FeNiB2 [P21/m, #11], (010) facet, film thickness 4.5 Å / LDA (remark: doubtful) / electron work function 5.43 eV
bcc Li, (110) facet, film thickness 9.7 Å / r²SCAN / electron work function 3.28 eV; vs measured: Li (Im-3m): work function 2.9 eV
NiCu5 [C2/m], (010) surface, 7.5 Å film / PBEsol / electron work function 4.48 eV
AuIn [P4/mmm], (110) surface, 7.8 Å film / revPBE+D3(BJ) / electron work function 4.16 eV
cubic ZrN, (001) facet, film thickness 4.6 Å / rev-vdW-DF2 / electron work function 2.85 eV; vs measured: ZrN (Fm-3m): work function 3.9 eV
Ni3Sn2Bi2 [C2/m], (001) surface, 10.5 Å film / PBEsol / electron work function 4.24 eV
CrSi [P63/mmc], (11-20) surface, 8.3 Å film / PBE / electron work function 4.80 eV; vs measured: CrSi (P213): work function 3.47 eV (298 K)
TaCoSb [F-43m], (110) surface, 10.5 Å film / r2SCAN+rVV10 / electron work function 4.48 eV
Sr2N [R-3m, #166], (11-20) facet, film thickness 5.7 Å / r2SCAN+D3(BJ) / electron work function 2.23 eV
Cr2AsSb [P-6m2, #187], (11-20) facet, film thickness 3.8 Å / PBE / electron work function 4.99 eV
Rh3Si2 [P-3m1, #164], (0001) facet, film thickness 15.1 Å / PBE / electron work function 4.63 eV
CrNiTe2 [Imm2], (010) surface, 11.4 Å film / PBE / electron work function 4.55 eV